We ran r2SCAN meta-GGA on n = 2 Ruddlesden–Popper Sr<sub>3</sub>Ti<sub>2</sub>O<sub>7</sub> and found that its volume per atom is 12.9 Å3/atom. In experiments on it, the volume is 12.92 Å³/atom (diffraction).
We ran r2SCAN meta-GGA on Sc8ZrN6 (space group R-3) and found that its ΔH<sub>f</sub> is -1.73 eV per atom.
We ran DD-r2SCANH with spin-orbit coupling on Al1 N1 O1 Zn1 (space group Pmc2<sub>1</sub>) and found that its theoretical energy gap is 4.40 eV.
We ran r2SCAN meta-GGA on monoclinic cobalt monogermanide and found that its elastic shear modulus is 96 GPa and its Young's modulus is 242 GPa.
When Au1 Cs1 Si1 (space group P6<sub>3</sub>/mmc) is calculated with r2SCAN meta-GGA, the ΔH<sub>f</sub> is -0.25 eV per atom.
When Ba1 I1 K2 Se3 Y1 (space group P2<sub>1</sub>/m) is calculated with r2SCAN with the gap of HSE06, with independent particles, the Im(ñ) of the film at 193 nm is 1.19 and the 193 nm refractive index (RI) of the film is 2.21.
When La2 O3 Sc1 (space group Immm) is calculated with DFT (PBEsol), the elastic shear modulus is 70 GPa and the Young's modulus is 179 GPa.
We ran r2SCAN+U on Ca1 O10 V4 (space group Pmm2) and found that its ΔH<sub>f</sub> is -2.56 eV per atom.
We ran r2SCAN+rVV10 on ScSb3Te6 (space group R-3m) and found that its maximum directional lattice thermal conductivity at room temperature from the Boltzmann transport equation with r2SCAN is 1.89 W/m-K.
We ran r2SCAN meta-GGA on Li1 O3 Sc2 (space group I4/mmm) and found that its volume per atom is 10.2 Å3/atom.
We ran r2SCAN meta-GGA on As1 Cd1 Ga1 S1 (space group Pmm2) and found that its total magnetic moment per atom is 0.00 μB/atom.
We ran r2SCAN meta-GGA on O12 Sn1 Ti1 Zr4 (space group P2<sub>1</sub>) and found that its total magnetic moment per atom is 0.00 μB/atom.
We ran r2SCAN meta-GGA on Cu2 Ge1 Mg1 Te4 (space group I-42m) (temperature: 300) and found that its maximum directional lattice thermal conductivity at room temperature from the Boltzmann transport equation with r2SCAN is 6.84 W/m-K, its average lattice thermal conductivity κ<sub>L</sub> at room temperature without isotope scattering (Boltzmann transport equation, r2SCAN) is 6.53 W/m-K, its four-phonon scattering rate of heat-carrying phonons normalized to their total rate at room temperature (Boltzmann equation, r2SCAN functional) is 16.8 %, its Λ at κ<sub>cum</sub>/κ<sub>L</sub> = 0.5 (r2SCAN phonon BTE, 300 K) is 105.9 nm, its lattice thermal conductivity along the a axis at room temperature from the Boltzmann transport equation with r2SCAN is 6.84 W/m-K and its r2SCAN lattice thermal conductivity κ<sub>L</sub> in the b direction at room temperature from the phonon Boltzmann equation is 6.84 W/m-K.
When B3 Hf3 N1 (space group R-3m) is calculated with r2SCAN meta-GGA, the ΔH<sub>f</sub> is -1.24 eV per atom.
When Ba3Bi4O12 (space group Im-3m) is calculated with r2SCAN+rVV10, the total magnetic moment per atom is 0.00 μB/atom.
We ran strained cells' levels (r2SCAN, without spin-orbit coupling) on Ag2CdNiO4 (space group P2/c) (temperature: 600, bands: hse06, carriers: electrons, doping: 19) and found that its conduction-band deformation potential is 2.3 eV.
We ran r2SCAN+rVV10 on the (311) facet of pyrite-type tin dioxide and found that its surface energy is 1.82 J m⁻².
We ran r2SCAN meta-GGA on Sr3GeO5 (space group P4/ncc) and found that its ρ<sub>calc</sub> is 4.96 g/cm3, its energy above the lowest-energy combination of other phases is 6 meV atom⁻¹ and its cohesive energy (E<sub>coh</sub>) is 5.40 eV per atom.
We ran r2SCAN meta-GGA on Cu21 O1 Te16 (space group Pm) (wavelength: 633, thickness: 10) and found that its plasma energy (minimum over polarisation directions) is 1.44 eV, its ratio of the second-largest to the largest principal plasma energy is 0.90, its colour coordinate a* is 2, its solar absorptance of a flat surface is 52 %, its daylight transmittance at a film thickness of 10 nm is 65 % and its polarization-dependent reflectance difference (633 nm) is 11 points.
We ran r2SCAN meta-GGA on In17 Mg4 N30 Sn4 Y5 (space group P3) and found that its ΔH<sub>f</sub> is -0.47 eV per atom.
We ran r2SCAN meta-GGA on H1 Li2 O2 Sc1 (space group P-3m1) and found that its elastic shear modulus is 54 GPa and its Young's modulus is 134 GPa.
When Mn3 O16 Pb9 (space group P-4n2) is calculated with r2SCAN+U, the theoretical energy gap is 1.34 eV.
When the (101) facet of Cu1 In3 Se5 (space group P1) is calculated with r2SCAN+rVV10, the surface energy is 0.51 J m⁻².
We ran r2SCAN+rVV10, for the best-conducting or the mean polarisation on Er7 Ga2 Si6 (space group Immm) (wavelength: 633, thickness: 10) (remark: above a zero of ε1 at 1.39 eV that is too damped to count) and found that its lowest plasmon energy ħω_p (highest-conductivity or averaged polarization) is 15.44 eV.